ordered Sc0.75Al0.25N [I4/mmm, no. 139]
functional: DFT (PBEsol)
volume: 10.6 Å³ per atom

ordered Al0.75Ga0.25P0.75As0.25 [P1, no. 1]
functional: PET-OMat-S (machine-learned potential)
volume: 21.5 Å³ per atom

InGa3P2As2 [Cm]
functional: DFT (PBEsol)
volume: 22.6 Å³ per atom

MgVF5 [C2/c, no. 15]
functional: DFT (PBEsol)
volume: 12.3 Å³ per atom

ordered Hg0.4Mg0.6S0.4Te0.6 [Cm, no. 8]
functional: SevenNet-l3i5+D3(BJ) (machine-learned potential)
volume: 29.8 Å³ per atom

B19 MoPt
functional: MEAM (force field)
volume: 14.8 Å³ per atom

Ni2GaSb [Pmn2_1, no. 31]
functional: SevenNet-0 (machine-learned potential)
remark: doubtful: it relaxed to a cell whose proportions differ from the given one's by over 8%
volume: 15.1 Å³ per atom

scheelite-type CaMoO4 [I41/a]
functional: DFT (PBEsol)
volume: 12.8 Å³ per atom
experimental value: volume = 12.99 Å³/atom (298 K, diffraction)

Ru2Ir [Immm]
functional: MACE-MPA-0 (machine-learned potential)
volume: 14.2 Å³ per atom

CsRbAl2As2O7 [Imm2, no. 44]
functional: DFT (PBEsol)
volume: 18.2 Å³ per atom

In2PSb [P3m1]
functional: DFT (PBEsol)
volume: 29.7 Å³ per atom

anatase-type ZrO2
functional: DFT (PBE)
volume: 14.7 Å³ per atom
experimental value: ZrO2 (P21/c): volume = 11.72 Å³/atom (diffraction)

D019 WCo3 [P63/mmc]
functional: PET-OMat-S (machine-learned potential)
volume: 11.5 Å³ per atom
experimental value: volume = 11.69 Å³/atom (diffraction)

In [P6_3/mmc, no. 194]
functional: PET-OMAD-S (machine-learned potential)
volume: 25.6 Å³ per atom
experimental value: In (I4/mmm): volume = 25.49 Å³/atom (diffraction)

Hf2ZrS4TeSe [Cm, no. 8]
functional: PBE+D3(BJ)
volume: 23.9 Å³ per atom

KLuF4 [R-3m, no. 166]
functional: DFT (PBEsol)
volume: 15.2 Å³ per atom

Hf2TiS6 [C2/m, no. 12]
functional: r2SCAN+D3(BJ)
volume: 21.2 Å³ per atom

Al2S3 [R-3c, no. 167]
functional: r2SCAN+rVV10
volume: 17.1 Å³ per atom

WNi [P4/mmm, no. 123]
functional: DFT (PBEsol)
volume: 13.0 Å³ per atom

rutile MgF2
functional: DFT (PBE)
volume: 11.3 Å³ per atom
experimental value: volume = 10.73 Å³/atom (diffraction)

ordered Al0.5Ga0.5P [P-4m2, no. 115]
functional: PBE+D3(BJ)
volume: 20.3 Å³ per atom

ordered ScTa0.5Nb0.5O4 [I-4, no. 82]
functional: DFT (PBE)
volume: 11.2 Å³ per atom

Hf2TiN3 [I4/mmm, no. 139]
functional: SevenNet-0 (machine-learned potential)
volume: 11.1 Å³ per atom

TiMoNi4 [C2/m]
functional: DFT (PBEsol)
volume: 11.9 Å³ per atom